{"compound": "LuCo4In", "space_group": "F-43m", "method": "r2SCAN meta-GGA", "largest atomic moment [μB]": 1.83, "magnetisation [T]": 0.87, "size of the spin polarisation at Fermi level [%]": 57, "lead of parallel spins over the best other order [meV per magnetic atom]": 43, "experiment": "saturation moment per atom 0.5717 μB (single crystal, 5 K, SQUID magnetometry)"}
{"compound": "HfPdCu", "space_group": "P4/nmm", "method": "r2SCAN meta-GGA", "formation energy [eV per atom]": -0.52}
{"compound": "monoclinic SnNiLa2O6", "space_group": "P21/c", "method": "r2SCAN meta-GGA", "net magnetic moment [μB per atom]": 0.00}
{"compound": "cubic Mg2BiO4", "space_group": "Fd-3m", "system": "no spin", "method": "r2SCAN meta-GGA", "density [g/cm³]": 6.20, "cohesive energy [eV/atom]": 4.55, "states at Fermi level [per eV per atom]": 0.359}
{"compound": "monoclinic V3ZrO9", "space_group": "Cc", "method": "HSE06 hybrid DFT", "volume [Å³ per atom]": 17.1}
{"compound": "monoclinic MnGdTeO6", "space_group": "C2/c", "method": "r2SCAN meta-GGA", "volume [Å³ per atom]": 12.7}
{"compound": "ScNi6Zn6", "space_group": "Immm", "method": "r2SCAN meta-GGA", "bulk modulus [GPa]": 145}
{"compound": "triclinic V8CuBi7O32", "space_group": "P1", "system": "no spin", "method": "r2SCAN meta-GGA", "formation energy [eV per atom]": -2.03}
{"compound": "tetragonal Ir4Rh", "space_group": "I4/m", "method": "r2SCAN+rVV10", "volume [Å³ per atom]": 14.0}
{"compound": "triclinic SnCd7Mg8O16", "space_group": "P-1", "method": "r2SCANh", "computed band gap [eV]": 1.67}
{"compound": "rhombohedral Bi2Te3", "space_group": "R-3m", "system": "scheme: MBD-FI, parts: layers", "method": "HSE06+TS (on r2SCAN+rVV10's structures)", "exfoliation energy in HSE06+TS [meV/Å²]": 16.6}
{"compound": "Ruddlesden–Popper Sr3Ti2O7", "space_group": "I4/mmm", "method": "HSE06 hybrid DFT", "computed least direct gap [eV]": 3.73}